First-principles data

compound; symmetry; system; functional; remark; magnetic moment [μB/atom]; experiment
aluminum iron oxide AlFe3O6; R3; -; PBE+U; -; 0.50; -
Hf2VS6; C2/m; +3.6% biaxial strain in the (010) plane; DFT-LDA; -; 0.11; -
Nb3Mo3CoAg intermetallic; R3; (0001)-plane biaxial strain: +1.5%; r²SCAN; -; 0.27; -
FeCu3 intermetallic; P4/mmm; (001)-plane biaxial strain: +2.4%; r2SCAN+rVV10; -; 0.00; -
AuCo2Sn intermetallic; P-6m2; AFM, alternating (0001) planes; GGA-PBE; -; 0.00; -
copper iron hydride Cu2FeH6; Fm-3m; -; GGA-PBE; -; 0.15; -
LiCuFeO2; Pnma; -; PBE+U; -; 0.00; -
molybdenum indium selenide Mo4InSe8; F-43m; +1.5% [110] uniaxial strain; GGA-PBEsol; doubtful: the cells may differ in a second way, such as a distortion that only some of them made, so their differences needn't come from the stated change; 0.07; -
perovskite calcium ruthenium trioxide; -; +0.8% [100] uniaxial strain; GGA-PBEsol; -; 0.23; -
scandium iron telluride ScFeTe3; Pm-3m; -; DFT-LDA; doubtful; 0.27; -
RuCo4Ni2 intermetallic; Cm; (010) biaxial strain, ε∥ = +1.6%, ε⊥ = 0; DFT-LDA; -; 0.99; -
MoCr2Sn6 intermetallic; C222; -; DFT-LDA; -; 0.56; -
manganese platinum arsenide MnPtAs; F-43m; AFM, alternating (111) planes; GGA-PBE; -; 0.00; -
Mo2AgTe4; Fd-3m; -; GGA-PBEsol; -; 0.61; -
BaMnWHfO6; F-43m; -; GGA-PBE; -; 0.23; -
thallium iron oxide TlFeO3; R-3c; (10-10)-plane biaxial strain: -1%; revTPSS; -; 0.62; -
LaCrGe3; P63/mmc; -1.5% biaxial strain in the (11-20) plane; r²SCAN; -; 0.33; unstrained LaCrGe3 (hexagonal, P63/mmc): saturation moment per atom = 0.25 μB
CPbSnTi; P3m1; -; RPBE; -; 0.27; -
ZrFe6Ge6; P6/mmm; -; GGA-PBEsol; -; 0.84; -
manganese disulfide; Fd-3m; +1.5% [111] uniaxial strain; WC; -; 0.94; -
calcium cobalt nickel arsenide CaCoNiAs2; I-4m2; -; LAK; -; 0.36; -
VSnS4; P3m1; -1.5% biaxial strain in the (0001) plane; r²SCAN; -; 0.17; -
CuVSSe; Pmm2; +1% biaxial strain in the (001) plane, other dimensions held; GGA-PBEsol; -; 0.50; -
BFMn2O3; Pnma; -; r²SCAN; -; 0.00; -
In2MnF4; I4/mmm; -; GGA-PBEsol; -; 0.71; -
vanadium niobium selenide VNbSe4; P-6m2; (0001)-plane biaxial strain: -1.6%; PBE+D3(BJ); -; 0.16; -
La3CeO4; Amm2; at 15 GPa; HSE; -; 0.62; -
Fe2CoPd; P4/mmm; -; vdW-DF-cx; -; 1.92; -
calcium copper iron oxide CaCuFe4O8; R3m; -; PBE+U; -; 0.64; -
Mn3TeO6; R-3; +2% biaxial strain in the (0001) plane; PBE+U; not the ground state; 1.50; -
Fe4Co5Ni intermetallic; P4/mmm; -; WC; -; 2.04; -
lanthanum iron lead oxide La3FePbO8; Cmcm; -; r²SCAN; -; 0.39; -